optB88-vdW predicts that SnBiSbTe<sub>4</sub> (R3m, no. 160) (remark: doubtful: the gap is so narrow that the bands may be inverted) has a direction-averaged hole mass m<sub>h</sub> (harmonic mean) of 0.066 m0.
TPSS gives PdCu<sub>7</sub> (Pmmm, no. 47) an electronic density of states near the Fermi level (within about 0.4 eV) of 0.294 states/eV per atom.
DFT (PBE) gives Hf<sub>2</sub>CS (R-3m, no. 166) (remark: doubtful) an electronic density of states near the Fermi level (within about 0.4 eV) of 0.285 states/eV per atom.
revPBE+D3(BJ) gives the point defect Bi<sub>S</sub> (q = 0) (next to 3 Bi, 2 In and 1 Sb) in a sheet of Bi<sub>2</sub>InSbS<sub>2</sub>Te<sub>4</sub> (supercell size: 20 atoms) (remark: doubtful) a vacuum work function of 4.9 eV.
SevenNet-l3i5 (machine-learned potential) gives 2H delafossite copper gallium oxide an atomic volume of 11 Å³/atom. As measured, CuGaO2 (R-3m) has a volume of 11.32 Å³/atom (diffraction).
DFT (PBE) gives a (110) film of MnNi2Si (about 8 Å thick, with V for the outermost Mn) an average nearest-neighbor distance ⟨d<sub>NN</sub>⟩ of 2.424 Å, a vertical distance between the top and bottom atoms of 6.224 Å and a nearest-neighbour distance from a substitution site to the rest of the slab of 2.464 Å.
r2SCAN meta-GGA gives ordered Hf<sub>0.5</sub>Zr<sub>0.5</sub>O<sub>2</sub> (P2<sub>1</sub>/m, no. 11) a theoretical largest energy gap near the Fermi level of 4.838 eV and a theoretical HOMO-LUMO gap of 4.838 eV.
r2SCAN+rVV10 gives TaW<sub>2</sub>ZrSeS<sub>7</sub> (Pm, no. 6) (remark: doubtful: it includes the strain energy of another functional's geometry) a ΔH<sub>mix</sub> relative to TaW<sub>2</sub>ZrS<sub>8</sub> (Pmm2) and TaW<sub>2</sub>ZrSe<sub>8</sub> (Pmm2) of 6.868 meV per atom.
DFT (PBE) gives Nb2O5 (Pbam) (remark: doubtful) a direction-averaged hole mass m<sub>h</sub> (harmonic mean) of 4.870 m0.
DFT (PBEsol) gives the point defect Ga<sub>C</sub> in Cs<sub>2</sub>PdC<sub>2</sub> (P-3m1, no. 164) (1-in-12 replacement) (remark: doubtful: it includes the strain energy of another functional's geometry) a substitution energy of 2.5 eV.
DFT (PBE) gives the (010) surface of TiSi (Cmmm) (6.3 Å film) an electronic density of states near the Fermi level (within about 0.2 eV) of 0.772 states/eV per atom.
SevenNet-l3i5 (machine-learned potential) predicts that PtNi<sub>2</sub> (Immm, no. 71) has a formation energy from the elements of -0.1 eV atom⁻¹.
PET-OMAD-S (machine-learned potential) predicts that the PtCuAl<sub>4</sub>(11-20) surface (R-3m, no. 166) (film 4.1 angstroms in thickness) has a specific surface energy of 1.4 J/m2.
DFT (PBEsol) predicts that the point defect v<sub>W</sub> (q = 0) in TaWN<sub>2</sub> (P3m1, no. 156) (biaxial ε<sub>∥</sub> = -1.2% on (0001), 36 atoms/cell) has a mean outward relaxation of the nearest neighbours around the defect of 0.048 Å and a max. displacement of host atoms of 0.115 Å.
PBE+D3(BJ) predicts that a sheet of Bi4SSeTe4 (C2/m) (1 layer) has a formation energy from the elements of -0.2 eV atom⁻¹.
MACE-MPA-0 (machine-learned potential) predicts that a two-dimensional crystal of ordered Sb<sub>2</sub>Se<sub>0.5</sub>S<sub>2.5</sub> (remark: doubtful: the cell and its end members may not have kept one structure) has an enthalpy of mixing from the two-dimensional end members Sb<sub>2</sub>S<sub>3</sub> and Sb<sub>2</sub>Se<sub>3</sub> of the same structure type of 1.454 meV per atom.
HSE06@PBE gives HfSnS<sub>3</sub>Se (P3m1, no. 156) a theoretical largest energy gap near the Fermi level of 1.203 eV and a theoretical HOMO-LUMO gap of 1.203 eV.
PET-OMat-S (machine-learned potential) gives the Mn<sub>2</sub>Al<sub>5</sub>(100) surface (P4/mbm, no. 127) (film 8.8 angstroms in thickness) a specific surface energy of 1.5 J/m2.
DFT (PBE) predicts that α-beryllium bromide has a theoretical largest energy gap near the Fermi level of 5.334 eV and a theoretical HOMO-LUMO gap of 5.334 eV.
PET-OMAD-S (machine-learned potential) predicts that beta-MoGe2 (I4/mmm) has an atomic volume of 15 Å³/atom. As measured, MoGe2 (Pnma) has a volume of 15.65 Å³/atom (diffraction).
DFT (PBEsol) predicts that the alpha-TiPt(001) surface (film 19.3 angstroms in thickness) has an electronic density of states near the Fermi level (within about 0.2 eV) of 1.004 states/eV per atom.
r2SCAN meta-GGA gives the (001) surface of orthorhombic BaCl2 (Pnma) (9.4 Å film) a conduction band minimum below the vacuum level of 1.2 eV.
r2SCAN meta-GGA predicts that the point defect Pb<sub>S</sub> (q = 0) (site 1 of 3) in Pb<sub>3</sub>Sn<sub>2</sub>S<sub>5</sub> (C2/m, no. 12) (supercell size: 30 atoms) has a mean outward relaxation of the nearest neighbours around the defect of 0.085 Å and a max. displacement of host atoms of 0.270 Å.
r2SCAN meta-GGA predicts that the point defect Bi<sub>Sn</sub> (site 3 of 4) in ordered Sn<sub>0.5</sub>Ge<sub>0.5</sub> (P3m1, no. 156) (6.25% Bi doping) has an electronic density of states near the Fermi level (within about 0.4 eV) of 0.155 states/eV per atom.